Simulation summary

When V2MoO8 in Pmmn is calculated with HSE06 hybrid DFT, the theoretical band gap is 2.36 eV. We ran r2SCAN+rVV10 on K2TlAsS3 in P213, #198 and found that its formation energy is -0.87 eV/atom. We ran r2SCAN+D3 on Bi2ICl in C2/m, #12 and found that its theoretical least direct gap is 0.60 eV. We ran r2SCAN+rVV10 on KBa4Nb3S12 in P-1, #2 and found that its magnetic moment is 0.00 μB/atom. We ran r2SCAN meta-GGA on LiSi6As3 in Cc, #9 (temperature: 300, grain: 50) and found that its lattice thermal conductivity in its best direction at 300 K by the Boltzmann equation in r2SCAN is 19.14 W/(m K), its mean lattice thermal conductivity with one isotope of each element at 300 K by the Boltzmann equation in r2SCAN is 14.96 W/(m K), its share of the heat-carrying phonons' scattering that is by four-phonon collisions at 300 K by the Boltzmann equation in r2SCAN is 10 %, its free path beyond which half of the heat is carried at 300 K by the Boltzmann equation in r2SCAN is 243.0 nm, its lattice thermal conductivity along a at 300 K by the Boltzmann equation in r2SCAN is 16.51 W/(m K) and its lattice thermal conductivity along b at 300 K by the Boltzmann equation in r2SCAN is 11.32 W/(m K). When delafossite LuAgO2 in R-3m, #166 is calculated with a fit to the RPA's screening (on r2SCAN's bands), the inverse range of the screening is 1.38 Å⁻¹. When Th2ReTc2Al in Cmcm, #63 is calculated with r2SCAN meta-GGA, the formation energy is -0.27 eV/atom. We ran r2SCAN meta-GGA on NbGeAs in P4/nmm, #129 and found that its density is 7.82 g/cm³, its energy above competing phases is 22 meV/atom, its cohesive energy is 4.90 eV/atom and its states at Fermi level is 0.31 per eV per atom. We ran phonons alone in r2SCAN, at 300 K on LiPt2Zn in P4/mmm, #123 and found that its mean free path of electrons at 300 K in r2SCAN is 32.0 nm. We ran r2SCAN meta-GGA on LiCoAlSi in F-43m and found that its density is 4.44 g/cm³, its energy above competing phases is 64 meV/atom, its cohesive energy is 3.98 eV/atom and its states at Fermi level is 0.31 per eV per atom. When ZnNH in P4/nmm is calculated with HSE06 hybrid DFT, the theoretical least direct gap is 2.37 eV. When Al3B4N in Cm, #8 is calculated with r2SCAN meta-GGA, the volume is 9.6 Å³/atom. When BiRhO in P4/nmm, #129 is calculated with DFT (PBE), the formation energy is -0.23 eV/atom. When Pt3AuB in P-62m is calculated with r2SCAN meta-GGA, the density is 18.36 g/cm³, the energy above competing phases is 53 meV/atom, the cohesive energy is 5.49 eV/atom and the states at Fermi level is 0.39 per eV per atom. We ran HSE06 hybrid DFT on tetragonal LiBO2 and found that its theoretical least direct gap is 9.29 eV. Experiment gives LiBO2 (P21/c) an optical gap of 7.56 eV (vacuum-UV transmission cutoff). When Tl6ZnS4 in P63mc is calculated with HSE06 hybrid DFT, the theoretical band gap is 1.05 eV. We ran r2SCAN meta-GGA on LiBaBr3 in Ama2, #40 and found that its formation energy is -2.21 eV/atom. When CaAcRuIr3 in R3m is calculated with linear response in PBEsol, the electron-phonon coupling λ is 1.45. We ran HSE06+D3 on GeAsH in P3m1, #156 and found that its magnetic moment is 0.00 μB/atom. When (NO2)BrF6 in P2/m, #10 is calculated with r2SCAN+D4, the formation energy is -0.81 eV/atom. When Na2MgIn3 in P4/mmm, #123 is calculated with phonons alone in PBEsol, at 300 K, the mean free path of electrons at 300 K is 10.5 nm. When KPtTl in F-43m, #216 is calculated with r2SCAN meta-GGA, the formation energy is -0.01 eV/atom. We ran r2SCAN meta-GGA on HfS2 in P63mc, #186 (temperature: 600, doping: 21) and found that its conductivity mass with 10²¹ electrons per cm³ at 600 K is 0.71 mₑ, its complexity factor with 10²¹ electrons per cm³ at 600 K is 8.4, its peak power factor with electrons at 600 K for 10 fs along the best axis is 127.5 μW/(cm K²), its conductivity mass with 10²¹ holes per cm³ at 600 K is 0.97 mₑ, its complexity factor with 10²¹ holes per cm³ at 600 K is 2.8 and its peak power factor with holes at 600 K for 10 fs along the best axis is 40.3 μW/(cm K²). When LiLuPd2 in P4/mmm, #123 is calculated with r2SCAN meta-GGA, the energy above competing phases is 10 meV/atom and the states at Fermi level is 0.23 per eV per atom.